Calculated properties

Compound & Symmetry & System & Functional & Remark & Result & experiment \\
\hline
YLuO3 & No. 156 & - & DFT (r2SCAN) & - & hole mass (harmonic mean over directions) 0.940 m_e & - \\
cubic La2O3 & Ia-3 & - & DFT (PBE) & - & volume 19 Å³ per atom & volume 18.62 Å³/atom (diffraction) \\
KCo3F7 & No. 15 & - & PBE+U & - & net magnetic moment 0.8 μB per atom & - \\
InScN2 & No. 8 & - & DFT (PBEsol) & - & mean electron effective mass 0.26 electron masses & - \\
GaP & No. 42 & - & optB88-vdW & without LO-TO splitting & highest zone-center phonon frequency 416 cm⁻¹ & GaP (F-43m): highest zone-centre phonon 364.8 cm⁻¹ (far-infrared ellipsometry) \\
In4TeSeS2 & - & isolated sheet & DFT (LDA) & doubtful & ionization potential 6.1 eV & - \\
SnSrTi2O6 & No. 225 & - & DFT (PBEsol) & - & bulk modulus 188 GPa & - \\
Lu2ScAlO6 & No. 123 & - & mBJ & - & mean electron effective mass 0.60 electron masses & - \\